{"compound": "CrNiSn", "space_group": "F-43m", "method": "PET-OMat-S (machine-learned potential)", "remark": "not the ground state", "vL (polycrystal) [km s⁻¹]": 3.965, "polycrystalline transverse sound velocity [km s⁻¹]": 2.065, "Debye temperature from elastic constants [K]": 267.7}
{"compound": "Mn23C6", "space_group": "Fm-3m", "system": "pressurized to 1.5 GPa", "method": "SevenNet-l3i5 (machine-learned potential)", "V/N [A^3/atom]": 9.7, "experiment": "Mn23C6 (Fm-3m) at ambient pressure: volume 10.25 Å³/atom (298 K, diffraction)"}
{"compound": "Cs2AgGeBr5Cl", "space_group": "I4mm", "method": "PET-OMAD-S (machine-learned potential)", "compression modulus [GPa]": 29}
{"compound": "La2Cu2CSi2", "space_group": "C2/m", "method": "BEEF-vdW", "DOS within ~0.2 eV of EF [states/eV per atom]": 0.564}